Computed values

NaPd2Te3 [#164]; r2SCAN; volume 27.1 Å^3/atom
SmCoBi [#216]; r2SCAN; volume 23.9 Å^3/atom
Li2GeO3 [#36]; LDA; volume 10.1 Å^3/atom [expt.: volume = 10.66 Å³/atom (diffraction)]
SCl3F3 [I-4]; r2SCAN+D4; volume 24.0 Å^3/atom